chalcopyrite copper indium telluride, +5.4% shear deformation between [110] and [001]
functional: HSE06 hybrid DFT
calculated band gap: 0.89 eV
expt.: unstrained CuInTe2 (I-42d): band gap 1.06 eV

ScIn3O6 (space group P-6m2, hexagonal)
functional: DFT-LDA
remark: doubtful: it includes the strain energy of another functional's geometry
enthalpy of formation: -2.31 eV/atom

MgYPdRh (space group F-43m, cubic)
functional: PET-OMAD-S (machine-learned potential)
enthalpy of formation: -0.72 eV/atom

LaCu2Al (space group P63/mmc, hexagonal)
functional: PET-OMat-S (machine-learned potential)
bulk modulus: 70 GPa

Cs3K2AgSb2 (space group R-3m)
functional: PET-OMAD-S (machine-learned potential)
c44: 5.75 GPa
Poisson's ratio from the Hill-averaged bulk and shear moduli: 0.258
polycrystalline longitudinal elastic wave velocity vl: 2.425 km s⁻¹
transverse acoustic velocity vT in polycrystalline form: 1.385 km s⁻¹
Debye temperature (elastic): 134.1 K

InAlS2 (space group C2/c, monoclinic)
functional: DFT (PBEsol)
⟨dNN⟩ (S site, 2-fold coordination): 2.270 Å

MgTi2C (space group R-3m, rhombohedral)
functional: MS0
D(E) averaged from about 0.2 eV below to about 0.2 eV above EF: 0.526 states/eV per atom
⟨vF⟩: 3.034 10⁵ m/s

W2SO5 (space group P4mm), +1.5% biaxial strain in the (110) plane
functional: HSE06 hybrid DFT
remark: doubtful: two programs disagree under PBEsol
lattice parameter c: 5.833 Å
minimum first-shell coordination distance d_min of W: 1.681 Å